Calculated properties

tetragonal Zn2TiO4, substitutional Au on the Zn site (Au_Zn) (6-fold site), 1 of 8 replaced by r2SCAN+rVV10 → computed widest gap in the density of states around EF 0.310 eV, computed HOMO-LUMO energy gap ΔEHL 0.192 eV [expt.: undoped Zn2TiO4 (cubic inverse spinel, Fd-3m): optical gap 3.44 eV (direct Tauc plot, phase assigned within multiphase powder, diffuse reflectance Tauc plot)]
KLaO2 in R-3m, substitutional Zr on the La site (Zr_La), 14.3% Zr doping by DFT-PBEsol → computed widest gap in the density of states around EF 3.693 eV, computed HOMO-LUMO energy gap ΔEHL 0.000 eV
In3GaAl2N6 in P1 by DFT-HSE06 → computed widest gap in the density of states around EF 2.077 eV, computed HOMO-LUMO energy gap ΔEHL 2.077 eV
Mg3ZnO4 in Pm-3m by r2SCAN+rVV10 → computed widest gap in the density of states around EF 3.056 eV, computed HOMO-LUMO energy gap ΔEHL 3.056 eV
Ge3Si3N8 in Imm2, S substituting for N (site 4 of 4), 1 in 16 by PBE+D3(BJ) → computed widest gap in the density of states around EF 0.961 eV, computed HOMO-LUMO energy gap ΔEHL 0.000 eV
La3Al2GaO9 in P-3m1, neutral La monovacancy (V_La) (site 1 of 2), supercell size: 45 atoms by DFT-PBE → computed widest gap in the density of states around EF 3.925 eV, computed HOMO-LUMO energy gap ΔEHL 0.000 eV
In2Ga2NAs3 in Pm, substitutional Sn on the Ga site (Sn_Ga) (next to 2 N), 12.5% Sn doping by PBEsol+D3 → computed widest gap in the density of states around EF 0.517 eV, computed HOMO-LUMO energy gap ΔEHL 0.000 eV
Zn2SSe in P3m1 by DFT (LDA) → computed widest gap in the density of states around EF 1.217 eV, computed HOMO-LUMO energy gap ΔEHL 1.217 eV
Mo3S4Te2, neutral S monovacancy (V_S) (site 1 of 4) in a sheet, supercell size: 27 atoms by DFT-HSE06 → computed widest gap in the density of states around EF 1.586 eV, computed HOMO-LUMO energy gap ΔEHL 1.586 eV
orthorhombic MgGeN2 in Pna2_1 by DFT-PBEsol → computed widest gap in the density of states around EF 2.989 eV, computed HOMO-LUMO energy gap ΔEHL 2.989 eV [expt.: MgGeN2 (Pna21): band gap 4.28 eV (film, optical transmittance)]
SnBi4Te7 in P-3m1, neutral Te-on-Bi antisite (site 2 of 2), 36-atom cell by rev-vdW-DF2 → computed widest gap in the density of states around EF 0.224 eV, computed HOMO-LUMO energy gap ΔEHL 0.000 eV
MgZn5S3Se3 in P3m1 by HSE06@PBE → computed widest gap in the density of states around EF 2.717 eV, computed HOMO-LUMO energy gap ΔEHL 2.717 eV